Calculated properties

crystal, space group, case, method, result, experiment
triclinic As4 B2 Ga1 In1, P1, -0.75% biaxial strain in the (001) plane, evGW0@r²SCAN, calculated smallest valence-to-conduction band gap at the same k-point 0.667 eV, -
BeK2SiTeSe3, P1, -, DFT-HSE06, calculated smallest valence-to-conduction band gap at the same k-point 3.566 eV, -
triclinic C8H8ClNO6, P-1, at 4 GPa, HSE06+D3, calculated smallest valence-to-conduction band gap at the same k-point 3.850 eV, -
trigonal Mg1 O6 Si2 Zn1, P3m1, on the lattice of CdZnSi2O6, DFT-HSE06, calculated smallest valence-to-conduction band gap at the same k-point 2.369 eV; median optical transition energy 11.26 eV, -
As2S2Se, R3m, -1% biaxial strain in the (0001) plane, r²SCAN+D3(BJ), calculated smallest valence-to-conduction band gap at the same k-point 0.938 eV, -
C6H8N2O2, P21/c, -, DFT (LDA), calculated smallest valence-to-conduction band gap at the same k-point 2.248 eV, -
Mg2Cd5Te7, R3m, -, vdW-DF-cx, calculated smallest valence-to-conduction band gap at the same k-point 1.042 eV, -
triclinic C6H10N4O, P-1, -, HSE06+D3, calculated smallest valence-to-conduction band gap at the same k-point 5.174 eV, -
orthorhombic Cd1 Hg3 Mg1 Se5, Imm2, at 1.5 GPa, DFT-r2SCAN, calculated smallest valence-to-conduction band gap at the same k-point 0.335 eV, -
monoclinic Ba1 O8 P2 Si1, C2/m, -0.8% biaxial strain in the (001) plane, DFT-r2SCAN, calculated smallest valence-to-conduction band gap at the same k-point 6.309 eV, -
Pb3SrTa2Se9, P-3m1, -, M06-2X, calculated smallest valence-to-conduction band gap at the same k-point 3.290 eV, -
trigonal S4 Se6 Sn3 Zr2, P3m1, -, HSE12s, calculated smallest valence-to-conduction band gap at the same k-point 1.617 eV, -
tetragonal elemental nitrogen (N), P4_2/mnm, at 4 GPa, HSE06+D3, calculated smallest valence-to-conduction band gap at the same k-point 8.695 eV; orientationally averaged effective hole mass (harmonic average) 3.098 m_0, "N2 (Pa-3): optical gap = 8.5 eV (film, 6 K, VUV absorption)"
rhombohedral tungsten(VI) chloride (WCl6), R-3, at 3 GPa, r²SCAN+rVV10, calculated smallest valence-to-conduction band gap at the same k-point 1.550 eV, -
tetragonal Al1 O6 Pb2 Ta1, P4/mmm, on the lattice of Pb2FeTaO6, r²SCAN+SOC, calculated smallest valence-to-conduction band gap at the same k-point 2.137 eV, -
β-indium(II) selenide, P6_3/mmc, -2% uniaxial strain along [0001], DD-r²SCANH, calculated smallest valence-to-conduction band gap at the same k-point 1.373 eV, "unstrained InSe (P63/mmc): band gap = 1.34 eV (12 K, photoluminescence)"
Zn3SeTe2, Cc, -, DFT-HSE06, calculated smallest valence-to-conduction band gap at the same k-point 2.172 eV, -
monoclinic titanium orthosilicate (TiSiO4), P2_1, -, B1WC, calculated smallest valence-to-conduction band gap at the same k-point 5.253 eV, -
chalcopyrite cadmium germanium diphosphide, I-42d, +3% biaxial strain in the (001) plane, TASK, calculated smallest valence-to-conduction band gap at the same k-point 1.616 eV, "unstrained CdGeP2 (chalcopyrite, I-42d): band gap = 1.8 eV (298 K)"
BeCdGe2As4, I-42m, -, DFT-HSE06, calculated smallest valence-to-conduction band gap at the same k-point 0.317 eV, -
Cd2Al2SiGeO8F2, C2, -1.6% uniaxial strain along [010], BEEF-vdW, calculated smallest valence-to-conduction band gap at the same k-point 2.907 eV, -
YSc3InN5, Imm2, -, DFT-PBEsol, calculated smallest valence-to-conduction band gap at the same k-point 0.597 eV, -
CH3N3O2Se, P-1, +0.8% biaxial strain in the (010) plane, HSE06+D3, calculated smallest valence-to-conduction band gap at the same k-point 5.214 eV, -
monoclinic Cd1 I3, C2, -, DFT-HSE06, calculated smallest valence-to-conduction band gap at the same k-point 2.840 eV; median optical transition energy 6.287 eV, -
orthorhombic Al1 Ga1 S3, Cmc2_1, -, PBE0, calculated smallest valence-to-conduction band gap at the same k-point 4.438 eV, -
hexagonal Ge1 Mg1 O6 Sc2, P-6m2, -, DFT-HSE06, calculated smallest valence-to-conduction band gap at the same k-point 3.053 eV, -
CdAuF5, P-1, on the lattice of CaAuF5, MVS, calculated smallest valence-to-conduction band gap at the same k-point 3.021 eV, -
orthorhombic Ag1 Hg1 I1 S1, Pmma, +0.8% biaxial strain in the (001) plane, DSH, calculated smallest valence-to-conduction band gap at the same k-point 2.770 eV, -
Sc2Si4O11, P-1, +1.6% uniaxial strain along [100], DFT (LDA), calculated smallest valence-to-conduction band gap at the same k-point 3.998 eV, -
C5H5ClIN, P21/m, -2.25% uniaxial strain along [001], HSE06+D3, calculated smallest valence-to-conduction band gap at the same k-point 3.111 eV; orientationally averaged effective hole mass (harmonic average) 3.183 m_0, -
Ge3SeTe2, P-3m1, -, HSE06@PBE, calculated smallest valence-to-conduction band gap at the same k-point 0.576 eV, -
monoclinic Al8 As3 P1 Sb4, C2, +1.5% uniaxial strain along [010], vdW-DF-cx, calculated smallest valence-to-conduction band gap at the same k-point 1.324 eV, -